[r2SCAN+rVV10] BaSrPrNbO6 (P-1) (remark: 4f levels left out): calculated band gap = 3.63 eV
[HSE06 hybrid DFT] Li24FeNb7O32 (lithium iron niobium oxide) (R3m): calculated band gap = 3.15 eV
[r2SCAN meta-GGA] tetragonal BaCu2S2: calculated band gap = 0.74 eV [measured: BaCu2S2 (phase not stated): band gap = 2.3 eV]
[r2SCAN+rVV10] ordered Mg0.4Zn0.6Se0.2S0.8 (I-4m2): calculated band gap = 2.95 eV
[G0W0 with spin-orbit coupling] Na2Zn2Se3 (sodium zinc selenide) (C2/c): calculated band gap = 3.14 eV
[HSE06 hybrid DFT] YCu2ScTe4 (yttrium copper scandium telluride) (P2/m): calculated band gap = 0.75 eV
[DD-r2SCANH with spin-orbit coupling] In2(N2H6)F8·2H2O (P-1): calculated band gap = 10.47 eV
[r2SCAN+rVV10] rock-salt MgSe (Fm-3m): calculated band gap = 2.47 eV [measured: MgSe (zinc blende, F-43m): band gap = 4.05 eV (300 K)]
[r2SCAN0] BaLa2ZnO5 (barium lanthanum zinc oxide) (I4/mcm): calculated band gap = 5.72 eV [measured: optical gap = 4.7 eV (roughly, from a Tauc plot for an indirect gap, at an unstated temperature, by diffuse reflectance, on a powder)]
[r2SCAN meta-GGA] δ-Ni2Al3: calculated band gap = 0.00 eV
[HSE06 hybrid DFT] Mo9O26 (molybdenum oxide) (P2/c): calculated band gap = 0.12 eV
[HSE06 hybrid DFT] fresnoite-type Ba2VSi2O8: calculated band gap = 4.13 eV
[r2SCAN0] Ca7Mg24NiO32 (calcium magnesium nickel oxide) (Fmmm): calculated band gap = 7.08 eV
[HSE06 hybrid DFT] Ca2BiMnO6 (calcium bismuth manganese oxide) (Cmc21): calculated band gap = 3.03 eV
[r2SCAN meta-GGA] Cu2MgGeTe4 (I-42m): calculated band gap = 0.35 eV
[HSE06 hybrid DFT] KCu7S4 (potassium copper sulfide) (P1): calculated band gap = 1.46 eV
[r2SCAN+rVV10] Dy5Bi4Te (dysprosium bismuth telluride) (I4/m) (remark: 4f levels left out): calculated band gap = 0.00 eV
[HSE06 hybrid DFT] PdRh2Se4 (C2/m): calculated band gap = 0.00 eV
[r2SCAN meta-GGA] LaCdO (P4/nmm): calculated band gap = 0.00 eV
[HSE06 hybrid DFT] Ag8OsV7F48 (R-3): calculated band gap = 2.16 eV
[HSE06 hybrid DFT] ordered In0.875Al0.125Sb (F-43m): calculated band gap = 0.59 eV
[HSE06 hybrid DFT] double perovskite Sr2ZnMoO6 (I4/m): calculated band gap = 3.63 eV [measured: band gap = 2.7 eV (powder, diffuse reflectance)]
[G0W0 with spin-orbit coupling] Zr3SnO8 (P-43m): calculated band gap = 6.07 eV
[HSE06 hybrid DFT] OsGa3 (P42/mnm): calculated band gap = 1.15 eV
[HSE06 hybrid DFT] CdInSbTe (Pmn21): calculated band gap = 0.86 eV
[BEEF-vdW] Sc3Ni2In4 intermetallic (P-6): calculated band gap = 0.00 eV
[HSE06 hybrid DFT] CoNbO4 (C2/m): calculated band gap = 3.37 eV
[DD-r2SCANH with spin-orbit coupling] Mg2Ga2Se5 (magnesium gallium selenide) (P-3m1): calculated band gap = 1.68 eV
[DD-r2SCANH with spin-orbit coupling] KLi2As (Pmmn): calculated band gap = 2.01 eV
[r2SCAN meta-GGA] RhH (rhodium hydride) (Fm-3m), NM calculation: calculated band gap = 0.00 eV
[HSE06 hybrid DFT] Sc2TeSe2 (Immm): calculated band gap = 1.48 eV
[an optimally tuned hybrid with spin-orbit coupling] β-NaGaO2: calculated band gap = 6.12 eV